Computed values

Calculations on ordered Hf0.5Ti0.5W2 (space group F-43m) with HSE12s yield a calculated bandgap energy of 0.0 eV.
With HSE12s, we obtain for L12 MnNi3 (space group Pm-3m) a calculated bandgap energy of 0.0 eV. In the lab, MnNi3 (Pm-3m) shows a band gap of 0 eV (ordered fcc, metallic, no gap).
With HISS, we obtain for NiAs-type SnCu (space group P63/mmc) (+2% biaxial strain in the (0001) plane) a calculated bandgap energy of 0.0 eV.
With PBE0, we obtain for Zn4InGaO7 (space group P63/mmc) (-1.2% biaxial strain in the (11-20) plane) a calculated bandgap energy of 3.5 eV. In the lab, Zn4InGaO7 (amorphous) shows an optical gap of 2.85 eV (298 K, nominal target composition, film Zn content differs, Tauc plot).
Calculations on beta-GaSe (space group P63/mmc) (-0.75% uniaxial strain along [1-100]) with mTASK yield a calculated bandgap energy of 2.3 eV. In experiments on unstrained GaSe (P63/mmc), the band gap is 2.0 eV.
Calculations on InAl3PSb3 (space group R3m) with PBEsol yield a calculated bandgap energy of 0.3 eV.
Calculations on LaFBr2 (space group P6_3/mmc) (-0.75% uniaxial strain along [11-20]) with HSE06+D3 yield a calculated bandgap energy of 5.1 eV.
With PBEsol, we obtain for B11 TiAg (space group P4/nmm) (+2.4% uniaxial strain along [110]) a calculated bandgap energy of 0.0 eV.
Calculations on Nb2O5 (space group Fdd2) with AM05 yield a calculated bandgap energy of 3.9 eV. When Nb2O5 (phase not stated) is measured, the band gap is 3.4 eV (approximate).
Calculations on HfSc3Ni2 (space group Fmm2) with HSEsol yield a calculated bandgap energy of 0.0 eV.
With r2SCAN, we obtain for HfSnPtS6 (space group P3m1) a calculated bandgap energy of 1.0 eV.
With HISS, we obtain for Ti4C2SbP (space group P-6m2) a calculated bandgap energy of 0.0 eV.
With HSEsol, we obtain for SnGe8Si3 (space group P3m1) a calculated bandgap energy of 0.2 eV.
With HSE12s, we obtain for W2SeS2Te (space group Cm) (-1% uniaxial strain along [001]) a calculated bandgap energy of 0.9 eV.
With HSE12s, we obtain for half-Heusler MgPtSb a calculated bandgap energy of 0.0 eV.
With PBEsol, we obtain for GeSi3 (space group P-6m2) a calculated bandgap energy of 0.2 eV.